Simulation summary

tantalum disilicide (space group Cmcm) / MS-PBEl / V/N: 14.9 Å^3/atom; vs experimental value: TaSi2 (P6422): volume = 14.47 Å³/atom (diffraction)
LiIn2SbTe2 (space group I-4m2) / DFT-PBEsol / c13: 23.57 GPa / c33: 35.91 GPa / c44: 14.66 GPa / ν_VRH: 0.312 / aggregate compressional wave velocity VP: 3.060 km/s / polycrystalline transverse sound velocity: 1.599 km/s
CoAuBi3 (space group P21/m), (001) in-plane biaxial strain of -1% / DFT-r2SCAN / minimum optical phonon frequency ω_min at the Γ point (imaginary modes negative): 29.21 cm-1
Mg3SnS4 (space group P4/mmm) / DFT-r2SCAN (remark: without LO-TO splitting) / highest phonon wavenumber at q = 0 (without LO–TO splitting): 317 cm-1
CaYNO (space group P4/mmm) / DFT-HSE06 / theoretical smallest direct gap: 1.759 eV
L12 Ni3In, -1.2% [001] uniaxial strain / MACE-MPA-0 (machine-learned potential) / V/N: 13.0 Å^3/atom
WMoTe4 (space group P-6m2) / r2SCAN+rVV10 / lattice constant a: 3.544 angstrom / unit-cell parameter c: 14.26 angstrom / mass per unit volume: 8.458 g/cm^3 / average nearest-neighbour interatomic distance: 2.722 angstrom / average bond length from Te to its 3 closest atoms: 2.722 angstrom
W3VSi2C6 (space group P3m1), at 10 GPa / r2SCAN+SOC / V/N: 11.3 Å^3/atom
α-cristobalite germanium dioxide / DFT-PBEsol / B0: 20 GPa; vs experimental value: GeO2 (argutite, P42/mnm): bulk modulus = 258 GPa (isothermal)
Ca2RuNiGe2 (space group P-4m2) / MS-B86bl / density of states within about 0.2 eV of the Fermi energy: 0.558 states/eV per atom
Nb3Co4Cu (space group I4/mmm) / DFT-PBEsol / formation energy from the elements: -0.09 eV per atom
TaNbAsP (space group Pc) / DFT-HSE06 / V/N: 16.4 Å^3/atom
B8P3As4Sb (space group Pm) / DFT-PBEsol (remark: doubtful) / direction-averaged optical dielectric constant: 10.00 / zero-frequency electronic refractive index (directional average): 3.163
RbFeTe2 (space group C2/c) / DFT (LDA) / largest single-site spin moment (m_max): 2.986 Bohr magnetons
ZrV2Mo3 (space group Cmmm) / DFT-HSE06 / theoretical band gap: 0.00 eV
Pb7CdTe8 (space group Pmmm) / PET-OMAD-S (machine-learned potential) / B0: 42 GPa
AgZn2I5 (space group P1) / DFT-PBEsol (remark: doubtful: it relaxed to a cell whose proportions differ from the given one's by over 8%) / direction-averaged optical dielectric constant: 4.760 / zero-frequency electronic refractive index (directional average): 2.182
MgZnO2 (space group P4/nmm), at 4.5 GPa / DFT-r2SCAN / dilatation ΔV/V: -2.327 %
Ti3Pb (space group Cmcm) / DFT-r2SCAN / minimum optical phonon frequency ω_min at the Γ point (imaginary modes negative): 60.92 cm-1
Ti3Sn2S5Se5 (space group P3m1), at 4 GPa / r2SCAN+SOC / density of states within about 0.4 eV of the Fermi energy: 0.231 states/eV per atom
CuAu-ordered copper aluminum diselenide / r2SCAN+D3(BJ) / theoretical smallest direct gap: 1.580 eV; vs experimental value: CuAlSe2 (I-42d): band gap = 2.67 eV (direct)
PtTlF6 (space group C2/m) / DFT-HSE06 / theoretical band gap: 0.00 eV
MgCdSe2 (space group I41/amd) / DFT-PBEsol / formation energy from the elements: -0.86 eV per atom
MgHg4Te5 (space group R3m) / DFT-PBEsol / c44: 11.37 GPa / ν_VRH: 0.352 / aggregate compressional wave velocity VP: 2.866 km/s / polycrystalline transverse sound velocity: 1.368 km/s / θD from elastic constants: 141.0 K
Mg7Se2Te5 (space group R3m) / DFT-PBEsol / minimum optical phonon frequency ω_min at the Γ point (imaginary modes negative): 20.12 cm-1
BaPd2Sb (space group R-3m) / PET-OMAD-S (machine-learned potential) / B0: 61 GPa
MgScSn2 (space group P4/mmm) / DFT-PBEsol / density of states within about 0.2 eV of the Fermi energy: 0.535 states/eV per atom / isotropic shear modulus μ (Hill approximation): 19.08 GPa / polycrystalline Young's modulus (Hill): 52.07 GPa / c11: 77.10 GPa / c12: 62.81 GPa / c13: 47.21 GPa
SrMg2Cu (space group R3m) / DFT-HSE06 / theoretical band gap: 0.00 eV
KRbMg2Ag2Te4 (space group C222) / SevenNet-l3i5+D3(BJ) (machine-learned potential) / B0: 24 GPa
In2Al2P3Bi (space group Amm2) / DFT-PBEsol / minimum optical phonon frequency ω_min at the Γ point (imaginary modes negative): 32.75 cm-1 / directionally averaged lattice thermal conductivity κL at 300 K: 9.031 W m⁻¹ K⁻¹ / isotropic average of the lattice thermal conductivity tensor at 300 K in the absence of isotopic disorder: 9.038 W m⁻¹ K⁻¹
MoSi2-type Au2Al, (110) in-plane biaxial strain of +2% / DFT-r2SCAN / V/N: 16.6 Å^3/atom
Ba2Au2Zn (space group Immm) / DFT (LDA) / density of states within about 0.2 eV of the Fermi energy: 0.497 states/eV per atom